Calculated properties

At the Stillinger-Weber (force field) level, ordered CdS0.8Te0.2 (space group R3m) shows a C44 of 32.24 GPa, a ν (Hill average) of 0.251, a longitudinal acoustic velocity (polycrystalline average) of 4.506 km s⁻¹, an isotropic aggregate V_S of 2.600 km s⁻¹ and a Debye characteristic temperature from elastic data of 288.4 K.
According to MACE-MPA-0 (machine-learned potential), LuTaSe4 (space group P2/c) has a softest optical mode frequency at q = 0 (negative if unstable) of 21.93 cm⁻¹.
At the TPSS level, zirconium diantimonide (ZrSb2) (space group P4/nmm) shows a formation enthalpy of -0.55 eV atom⁻¹.
According to DFT-LDA, MgPdGa (space group P-6m2) (remark: without LO-TO splitting) has a highest phonon wavenumber at q = 0 (without LO–TO splitting) of 252 cm⁻¹.
According to MVS, Sr2FeAuO6 (space group R-3) (remark: not the ground state) has a density of electronic states g(E) within roughly 0.2 eV on either side of the Fermi level of 0.193 states/eV per atom, a spin polarization around the Fermi energy of 6.62 % and a maximum local spin moment of 3.466 μ_B.
According to DFT (PBEsol), Au2B (space group Pnnm) has an average volume per atom of 15.1 Å^3/atom.
At the DFT (PBEsol) level, Zn6S2Te3Se (space group Cm) shows an orientationally averaged effective hole mass (harmonic average) of 0.206 m_e, an isotropic shear modulus μ (Hill approximation) of 26.85 GPa, a Hill-averaged Young's modulus of 69.89 GPa, a ν (Hill average) of 0.302 and a longitudinal acoustic velocity (polycrystalline average) of 4.224 km s⁻¹.
At the PET-OMat-S (machine-learned potential) level, CaEr2S3 (space group P-3m1) shows a formation enthalpy of -2.02 eV atom⁻¹.
At the PET-OMAD-S+D3(BJ) (machine-learned potential) level, rhombohedral arsenic telluride (ε_biax = +0.8% in the (0001) plane) (remark: without LO-TO splitting) shows a highest phonon wavenumber at q = 0 (without LO–TO splitting) of 191 cm⁻¹. Experiment gives unstrained As2Te3 (R-3m) a highest zone-centre phonon of 198.3 cm⁻¹ (powder, 295 K, Raman scattering).
According to DFT (PBEsol), SnSi5 (space group I-4m2) has an isotropic shear modulus μ (Hill approximation) of 51.18 GPa, a Hill-averaged Young's modulus of 127.0 GPa, a C11 of 158.3 GPa, a C12 of 30.94 GPa and a C13 of 55.54 GPa.
According to evGW0@PBEsol, LaScCu2O4 (space group P-3m1) has a calculated smallest valence-to-conduction band gap at the same k-point of 4.155 eV.
At the LDA+SOC level, In2GaP3 (space group I-4m2) shows a calculated energy gap of 0.55 eV.
According to HSE06 hybrid DFT, Sc2CoAg (space group P4/mmm) (at 1.5 GPa) has a density of electronic states g(E) within roughly 0.2 eV on either side of the Fermi level of 0.476 states/eV per atom, a spin polarization around the Fermi energy of 16.80 % and a maximum local spin moment of 1.752 μ_B.
According to HSE06 hybrid DFT, ordered In0.6Ga0.2Al0.2N (space group R3m) (ε_biax = -3% in the (10-10) plane) has an average volume per atom of 13.1 Å^3/atom.
According to MACE-MPA-0 (machine-learned potential), Rh2CuAl (space group Fm-3m) (remark: without LO-TO splitting) has a highest phonon wavenumber at q = 0 (without LO–TO splitting) of 268 cm⁻¹.
According to r2SCAN meta-GGA, tin sesquisulfide (Sn2S3) (space group R-3m) has a density of electronic states g(E) within roughly 0.2 eV on either side of the Fermi level of 0.238 states/eV per atom.